| compound | space group | system | method | average volume per atom [A^3/atom] | lab value |
|---|---|---|---|---|---|
| ScTe | Fm-3m | - | PET-MAD-S 1.6 (machine-learned potential) | 25.4 | ScTe (P63/mmc): volume 24.71 Å³/atom (293 K, diffraction) |
| Ir4Si4Ta2TiZr | Pm, monoclinic | -3% (001) biaxial strain | DFT (PBE) | 14.7 | - |
| LiInTe2 | P3m1 | +2.25% biaxial strain in the (0001) plane | PW91 | 35.0 | - |
| MnRh2Si | Fm-3m, cubic | - | PET-OMat-S (machine-learned potential) | 13.3 | - |